compound  space group  case  method  remark  volume [Å³/atom]  experiment
In2Ga3P5  R3m  -  PBEsol  -  22.2  -
ordered Sn0.25Ge0.75S  Cmmm, orthorhombic  -  PBE  -  21.2  -
Al2YN3  Immm, orthorhombic  -  SevenNet-0 (machine-learned potential)  -  10.9  -
PbSiSb2  R3m, rhombohedral  external pressure of 2 GPa  LDA  -  27.7  -
W6Mo  R-3  -  GFN1-xTB (tight binding)  -  17.2  -
InGeSbTe4  I-4m2, tetragonal  -  PBEsol  -  30.1  -
Ta2O5  Pmmn, orthorhombic  -  MACE-MPA-0 (machine-learned potential)  doubtful  14.2  Ta2O5 (Pmmm): volume = 12.73 Å³/atom (diffraction)
In4PAs2Sb  Pm  -3% uniaxial strain along [010]  LDA  -  27.9  -
Pd2LiBi  Fm-3m, cubic  -  SevenNet-0 (machine-learned potential)  -  17.7  -
PdCuSn8  C222  -  PET-OMat-S (machine-learned potential)  -  25.0  -
Zn7S4Se3  R3m, rhombohedral  +0.8% equibiaxial strain in (0001)  r2SCAN  -  21.1  -
LiMoN2  R-3m, rhombohedral  -  r2SCAN  -  9.6  -